r²SCAN+U gives Pd2CoF9 (C2) a volume of 12.5 Å³ per atom. r²SCAN+rVV10 predicts that Rb3CrPu2Te6 (C2/m) has a volume of 36.0 Å³ per atom. r²SCAN+rVV10 gives C11H12O5 (P1) a volume of 8.5 Å³ per atom. When it is measured, the volume is 9.26 Å³/atom (291 K, diffraction). DFT-r2SCAN predicts that SnGaAg2La (P4/nmm) has a volume of 22.9 Å³ per atom.